Computed values

Al4NAsSb2 in R3m, rhombohedral (at the lattice parameters of Ga4NAsSb2) was studied in DFT (LDA), where its computed VBM–CBM gap equals 0.00 eV.

Within HSE06@PBE, a two-dimensional (2D) nanosheet of GeBiSbSe4 is found to have a computed VBM–CBM gap of 1.21 eV.

Within rSCAN, In2Si2O7 in C2/m, monoclinic (under 6 GPa pressure) is found to have a computed VBM–CBM gap of 3.87 eV.

WRe2SnTe8 in Pm, monoclinic (under 8 GPa pressure) was studied in PBE+D3(BJ), where its computed VBM–CBM gap equals 0.00 eV.

Within GW (G0W0 from PBE), AlBN2 in Cm, monoclinic (ε_biax = -1.6% in the (100) plane) is found to have a computed VBM–CBM gap of 4.51 eV.

Pb2ZrTiO6 in P4mm, tetragonal (ε_biax = +2.4% in the (001) plane, all other strains zero) was studied in DFT-PBE, where its computed VBM–CBM gap equals 1.69 eV.

HfTi3Si8 in Amm2, orthorhombic (under +4.5% shear between [100] and [010]) was studied in DFT-r2SCAN, where its computed VBM–CBM gap equals 0.00 eV.

Cs2PbGeI6 in Fm-3m, cubic was studied in DFT-HSE06, where its computed VBM–CBM gap equals 1.19 eV.

Within HSEsol, Sr2ZrTiO6 in Fm-3m, cubic is found to have a computed VBM–CBM gap of 3.81 eV.

Within DFT-PBE, LuTmIn2 in Fm-3m, cubic is found to have a computed VBM–CBM gap of 0.00 eV.

As measured, unstrained Ge2SSe (alloy, Pnma) has a band gap of 1.38 eV (polarised absorption and photoreflectance). Within GW (G0W0 from PBE), Ge2SSe in P2_1/m, monoclinic (-2.4% uniaxial deformation along [100], cell otherwise fixed) is found to have a computed VBM–CBM gap of 0.96 eV.

VWC in Pmn2_1, orthorhombic was studied in DFT-PBE, where its computed VBM–CBM gap equals 0.00 eV.